{"formula": "InSe", "sg": "R3m", "case": "2D sheet, 2 layers", "xc": "optB86b-vdW", "electron affinity [eV]": 4.77, "experiment": "InSe (layered, R3m): electron affinity 4.45 eV (few layers)"}
{"formula": "SrCaAu4O8", "sg": "I-4", "xc": "PBEsol", "energy of formation [eV per atom]": -1.17}
{"formula": "Ta2WS6", "sg": "Cm", "case": "sheet, 2 layers", "xc": "PBE+D3(BJ)", "work function [eV]": 5.91}
{"formula": "NaLiTa2O4", "sg": "P-3m1", "case": "neutral Na-on-Li antisite, under -0.8% of biaxial strain in the (0001) plane, 32-atom cell, from the pure elements", "xc": "r2SCAN", "remark": "doubtful: it includes the strain energy of another functional's geometry", "defect formation energy [eV]": 0.73}
{"formula": "Sr2HfTiO6(100) slab", "sg": "I4/m", "case": "5.7 Å film", "xc": "PBE", "mean distance to the nearest neighbour [Å]": 2.027, "distance between the film's outermost nuclei [Å]": 4.783, "shortest distance between two atoms [Å]": 1.772}
{"formula": "C-type La2O3", "case": "Sc atom occupying a La lattice site (site 2 of 2), 1 in 16", "xc": "r2SCAN", "substitution energy [eV]": 0.46}
{"formula": "Ta9FeCoS6", "sg": "P-6", "xc": "PBEsol", "remark": "doubtful: it includes the strain energy of another functional's geometry", "energy of formation [eV per atom]": -0.81}
{"formula": "InGaAl2N4", "sg": "P3m1", "case": "Zn atom occupying a Ga lattice site, 1 in 4", "xc": "PBEsol", "lattice constant a [Å]": 3.219, "lattice constant c [Å]": 10.61, "mean distance from the doped site to its 4 nearest neighbours [Å]": 2.021, "change in volume per atom [%]": 0.186}
{"formula": "xenotime YPO4", "xc": "SevenNet-l3i5 (machine-learned potential)", "energy of formation [eV per atom]": -3.03}
{"formula": "epsilon-HfH2", "xc": "PBE+SOC", "remark": "doubtful", "mean Fermi velocity [10⁵ m/s]": 4.177}
{"formula": "CdTeMoO6", "sg": "P-42_1m", "case": "2D sheet, 1 layer", "xc": "LDA", "mean electron mass [electron masses]": 1.15}
{"formula": "Pd2Ni3", "case": "thin (100)-oriented layer, about 7 Å thick ({211} on the underlying cubic axes), with Pt for the outermost Pd", "xc": "PBEsol", "work function [eV]": 5.39}